Simulation summary

Fe2PtPd [P4/mmm] / MACE-MPA-0 (machine-learned potential) / bulk modulus 180 GPa
Al4In2P3As3 [Cm, no. 8] / HSE06@PBE / computed band gap 2.13 eV
GaAl2P3 [Cc, no. 9], -1.5% isotropic strain within the (001) plane / PET-MAD-S 1.6 (machine-learned potential) / energy relative to the unstrained cell 5.688 meV/atom / mean in-plane stress, positive in tension -2.976 GPa
BST50 (BaSrTi2O6) [P4/mmm, no. 123], at 3 gigapascals / PBEsol / computed band gap 1.75 eV [lab value: Ba0.5Sr0.5TiO3 (alloy, Pm-3m): optical gap = 3.2 eV (film, spin-coated at 8000 rpm on Si, annealed at 850 C, Tauc plot from reflectance)]
MnNi3Ge2O8 [Pmc21] / PBE+U / lattice constant a 6.115 Å / lattice constant b 4.969 Å / lattice constant c 10.53 Å
IrRu [R-3m, no. 166] / r²SCAN / volume 13.9 Å³ per atom
Sb2Se2Te [R3m, no. 160], -2% isotropic strain within the (0001) plane / PBE+D3(BJ) / computed band gap 0.27 eV
SnInTe2 [P4/mmm, no. 123], -1% isotropic strain within the (001) plane / r²SCAN (remark: doubtful) / density of states within about 0.2 eV of the Fermi level 0.375 states/eV per atom
Sn2Ni3Ru2 [Pnma, no. 62] / PBE / energy of formation 0.09 eV per atom
Co3Cu [P-6m2] / EAM (force field) / shear modulus (Hill average) 64.03 GPa / Young's modulus (Hill average) 170.0 GPa / elastic constant C11 251.5 GPa / elastic constant C12 139.8 GPa / elastic constant C13 96.53 GPa / elastic constant C33 308.5 GPa
Nowotny–Juza CdLiP / PET-OMat-S (machine-learned potential) / volume 19.2 Å³ per atom
In5NAs4 [R3m, no. 160] / r²SCAN / density 5.720 g/cm³ / mean distance to the nearest neighbour 2.498 Å / lattice constant a 4.173 Å / lattice constant c 51.27 Å / mean distance from the N site to its 4 nearest neighbours 2.387 Å
Ge5Si2C [P3m1] / PBEsol / lattice constant a 3.759 Å / lattice constant c 12.49 Å / density 4.687 g/cm³ / mean distance to the nearest neighbour 2.255 Å
Zn2Cd3Mg3S8 [C2/m, no. 12], at 4.5 gigapascals / vdW-DF-cx / computed smallest direct gap 1.111 eV
HfTiV2N4 [P2/m] / optB88-vdW / volume 9.8 Å³ per atom
ordered PtGe0.5Si0.5 [Pmc2_1, no. 26] / MACE-MPA-0 (machine-learned potential) / shear modulus (Hill average) 52.46 GPa / Young's modulus (Hill average) 142.4 GPa / Poisson's ratio (Hill average) 0.357 / longitudinal speed of sound in a polycrystal 4.304 km/s / transverse speed of sound in a polycrystal 2.027 km/s / elastic Debye temperature 269.8 K
Zr2HfCo6Si6 [C2/m, no. 12], +0.75% [100] uniaxial strain / PET-OMat-S (machine-learned potential) / energy relative to the unstrained cell 0.570 meV/atom / uniaxial stress, positive in tension 1.786 GPa
SnMgO2 [Cm] / PBE0@PBE / computed smallest direct gap 3.521 eV
double perovskite ReMn2FeO6 / PBE+U / lattice constant a 5.293 Å / lattice constant b 5.418 Å / lattice constant c 9.453 Å / β of the conventional cell 124.0 ° [lab value: a = 5.209, b = 5.369 Å (300 K, neutron powder diffraction, on the paper's own axes)]
BiFeSr2O6 [P4/mmm, no. 123], at the lattice parameters of Sr2FeNbO6 / LAK / density of states within about 0.2 eV of the Fermi level 0.064 states/eV per atom / spin polarisation near the Fermi level 37.18 % / largest spin moment on one atom 4.012 μB
ReWS3Se [P3m1, no. 156] / vdW-DF / volume 20.3 Å³ per atom
AlMn2Sb [P2_1, no. 4], -1.6% isotropic strain within the (100) plane / PBE / net moment 1.03 μB per atom
CdNb [Pmma, no. 51], -0.5% isotropic strain within the (001) plane / CHGNet 0.3.0 (machine-learned potential) / volume 19.2 Å³ per atom
SrSi6N8 [Imm2], -4.5% uniaxial strain along [001] / r²SCAN / computed smallest direct gap 4.261 eV
Ba2RuTaO6 [Fm-3m] / vdW-DF-C09 / density of states within about 0.2 eV of the Fermi level 0.394 states/eV per atom / spin polarisation near the Fermi level -57.96 % / largest spin moment on one atom 0.624 μB
MgCd2S3 [P3m1] / LDA / volume 23.6 Å³ per atom
MoTaCN [P3m1, no. 156], shear strain of +3.6% between the [0001] and [1-100] directions / SevenNet-l3i5 (machine-learned potential) / energy relative to the unstrained cell -3.236 meV/atom / shear stress -1.808 GPa
PdPtFeMn [Pmmm, no. 47], at 10 gigapascals / PBEsol / net moment 0.00 μB per atom
α′-FeCo, +2% isotropic strain within the (001) plane / PBE / lowest optical phonon at the zone centre (negative if imaginary) 231.3 cm⁻¹
H2InFeS4 [Pm] / PBEsol / volume 16.4 Å³ per atom
4H-germanium carbide, +1% isotropic strain within the (0001) plane / GW (G0W0@PBE) / computed band gap 2.77 eV
V3HfO8 [Pm, no. 6] / LAK / net moment 0.25 μB per atom